Simulation summary

PET-MAD-S 1.6 (machine-learned potential) gives ClNNi2 [P-4m2] a volume of 12.7 Å³ per atom. PBE+D3(BJ) predicts that Bi6PbTe10 [R-3m] has a volume of 33.7 Å³ per atom. In the lab, it shows a volume of 33.75 Å³/atom (diffraction). DFT (PBEsol) gives N2OTiZr [Cm] a lattice constant a of 13.12 Å, a lattice constant b of 3.178 Å, a lattice constant c of 7.979 Å, a density of 5.614 g/cm³, a mean distance to the nearest neighbour of 2.031 Å and a β of the conventional cell of 102.3 °. DFT (PBEsol) predicts that Al2Ga2InP5 [R3m] has a volume of 21.2 Å³ per atom. r2SCAN meta-GGA predicts that CdSSeZn [R3m] (under biaxial strain of +1% in the (0001) plane) (remark: without LO-TO splitting) has a top optical phonon of 275 cm⁻¹. HSE06@PBE gives Cl6Cs4Zn [Im-3m] a theoretical band gap of 5.27 eV. DFT (PBE) predicts that CoB [Pnma] has a volume of 7.7 Å³ per atom. Experimentally, it has a volume of 7.86 Å³/atom (diffraction). MACE-MPA-0 (machine-learned potential) predicts that CoMnNi [P3m1] (under biaxial strain of +3% in the (0001) plane) has an energy relative to the unstrained cell of 16.11 meV/atom and a mean in-plane stress, positive in tension of 6.946 GPa. r2SCAN meta-GGA predicts that MgPdTe4 [P21/c] (under biaxial strain of -0.5% in the (010) plane) has a density of states within about 0.4 eV of the Fermi level of 0.429 states/eV per atom. DFT (PBEsol) predicts that SiO2 [P1] (-1.2% biaxial strain in the (001) plane) has a longest distance from Si to its first shell of neighbours of 1.644 Å and a strain normal to the (001) plane of 1.109 %. RPBE gives AlGaInN4Sc [Cm] a hole mass (harmonic mean over directions) of 0.617 m_e. DFT (PBEsol) gives CuFe8Ni3 [P-3m1] a net moment of 1.82 μB per atom. PET-MAD-S 1.6 (machine-learned potential) gives wurtzite Si0.5Ge0.5 (uniaxially strained by -0.75% along [1-100]) a lowest optical phonon at the zone centre (negative if imaginary) of 81.96 cm⁻¹. SevenNet-l3i5 (machine-learned potential) gives HfO6RuSr2 [I4/m] a lowest optical phonon at the zone centre (negative if imaginary) of -46.00 cm⁻¹. DFT-LDA predicts that molybdenum sulfoselenide (MoSeS) [P-3m1] (remark: doubtful: it includes the strain energy of another functional's geometry) has an energy of formation of -0.90 eV per atom. DFT (PBE) predicts that inverse spinel dicadmium stannate [Imma] has a bulk modulus of 116 GPa. SevenNet-0 (machine-learned potential) predicts that Fe2PtNi5 [Pmmm] has a volume of 11.6 Å³ per atom. r2SCAN meta-GGA predicts that F6O4PbZr3 [Fm-3m] has a volume of 11.7 Å³ per atom. SevenNet-0 (machine-learned potential) predicts that Ni2SbTi [P63/mmc] has a bulk modulus of 144 GPa. DFT (PBE) gives Nb2O8VW [C2/m] (under biaxial strain of -0.8% in the (100) plane) (remark: not the ground state) a lattice constant a of 9.806 Å, a lattice constant b of 5.809 Å, a lattice constant c of 4.802 Å, a density of 6.661 g/cm³, a mean distance to the nearest neighbour of 1.987 Å and a shortest distance from O to its first shell of neighbours of 1.967 Å. r2SCAN meta-GGA gives tungsten mononitride (WN) [P63mc] (+1.5% [0001]/[1-100] shear strain) a mean distance to the nearest neighbour of 1.998 Å, a shortest distance from N to its first shell of neighbours of 1.998 Å and a longest distance from N to its first shell of neighbours of 2.083 Å. PET-MAD-S 1.6 (machine-learned potential) gives HfN4SnZn2 [Pc] (uniaxially strained by +0.75% along [010]) a volume of 13.4 Å³ per atom. DFT (PBEsol) predicts that ScZnAlO4 [R3m] (-2% biaxial strain in the (0001) plane) has a theoretical smallest direct gap of 3.157 eV. DFT (PBEsol) predicts that InAl3N4 [P3m1] (at 15 GPa) has a mean electron mass of 0.31 electron masses. WC predicts that a 2D sheet of molybdic anhydride (MoO3) (under an in-plane biaxial strain of -1%) has an electron affinity of 6.91 eV. SevenNet-0 (machine-learned potential) predicts that HfN2W [P-6m2] (pressure: 2 GPa) has a volume of 10.3 Å³ per atom. DFT (PBEsol) gives F6Li2NbV [R3] (+1.12% [0001]/[11-20] shear strain) (remark: doubtful) a hole mass (harmonic mean over directions) of 2.810 m_e, an energy relative to the unstrained cell of 0.153 meV/atom and a shear stress of 0.439 GPa. MACE-MPA-0 (machine-learned potential) predicts that alpha-caesium chloride (pressure: 1 GPa) has a volume of 35.1 Å³ per atom. In experiments on CsCl (Pm-3m) at ambient pressure, the volume is 34.84 Å³/atom (diffraction). DFT (PBE) gives rock-salt ZrN [Fm-3m] a bulk modulus of 250 GPa. In experiments on ZrN (Fm-3m), the bulk modulus is 248 GPa. mBJ gives LiPSe4Zn [I-4] (constrained to the LiZnPS4 lattice) a theoretical band gap of 1.82 eV. DFT (PBEsol) gives Fe2CoNi2 [R-3m] (-0.75% biaxial strain in the (0001) plane) a strain normal to the (0001) plane of 0.388 %. BLYP predicts that ordered Mg0.2Zn0.8O [R3m] has a hole mass (harmonic mean over directions) of 0.635 m_e.